Simulation summary

compound  space group  case  theory  remark  result  measured
cubic Pb2CrTaO6 (lead chromium tantalum oxide)  No. 225  -  PBE+U  -  enthalpy of formation -2.37 eV atom⁻¹  -
hexagonal Nb4C2PS  No. 187  biaxially strained by +2.4% in the (0001) plane, cell otherwise fixed  DFT (PBE)  -  mean nearest-neighbor separation 2.345 Å; minimum first-shell distance around S 2.680 Å; maximum first-shell bond length around sulfur 2.680 Å  -
ScSbSeTe2  -  sheet  DFT (PBEsol)  -  average electron effective mass 0.23 m_e  -
trigonal GaInSSe  No. 164  under biaxial strain of +1.2% in the (0001) plane  PBE+D3(BJ)  -  energy relative to the unstrained structure 1.957 meV/atom; mean in-plane stress σ∥ (positive = tensile) 1.085 GPa  -
cassiterite (tin dioxide)  -  -  r2SCAN+D3(BJ)  doubtful: it includes the strain energy of another functional's geometry  energy relative to the P6222 phase -579.0 meV/atom  -
rhombohedral SnMg2SiO6  No. 146  -  DFT (PBEsol)  -  mean atomic volume 10.0 Å3/atom  -
rutile TiO2  P42/mnm  -0.75% biaxial strain in the (001) plane  SevenNet-l3i5 (machine-learned potential)  -  mean atomic volume 10.6 Å3/atom  unstrained TiO2 (P42/mnm): volume 10.41 Å³/atom (diffraction)
hexagonal intermetallic NdYCo8Ga2  No. 191  -  DFT (PBE)  -  enthalpy of formation -0.20 eV atom⁻¹  -
rhombohedral CuCdSn2O6 (copper cadmium tin oxide)  No. 146  -  DFT (PBEsol)  -  enthalpy of formation -1.32 eV atom⁻¹  -
rhombohedral ScAlO3 (scandium aluminate)  No. 161  under biaxial strain of -0.8% in the (0001) plane  DFT (PBEsol)  -  mean atomic volume 9.7 Å3/atom  unstrained ScAlO3 (Pnma): volume 9.30 Å³/atom (293 K, diffraction)
rhombohedral LuGaAl2O6 (lutetium gallium aluminum oxide)  No. 146  -  MACE-MPA-0 (machine-learned potential)  -  bulk modulus K 190 GPa  -
monoclinic HfSiO4 (hafnium silicate)  No. 3  -0.75% axial strain in the [010] direction  DFT (r2SCAN)  doubtful  hole effective mass (harmonic mean over directions) 3.106 m_e  -
rhombohedral BaHfH6 (barium hafnium hydride)  No. 166  -  PET-OMat-S (machine-learned potential)  -  enthalpy of formation -0.17 eV atom⁻¹  -
orthorhombic BN (boron nitride)  No. 42  -  GW (G0W0@PBE)  -  computed band-gap energy 5.00 eV  BN (hexagonal, P63/mmc): band gap 5.96 eV (indirect)
Pt4SSe4Te3  Cm  +2.4% biaxial strain in the (001) plane  vdW-DF-cx  -  DOS within ~0.4 eV of EF 0.288 states/eV per atom  -
monoclinic intermetallic CoNiAl2  No. 4  -2% axial strain in the [100] direction  DFT (r2SCAN)  -  DOS within ~0.2 eV of EF 0.721 states/eV per atom; energy relative to the unstrained structure 3.680 meV/atom; σ_uniaxial (tensile > 0) -5.073 GPa  -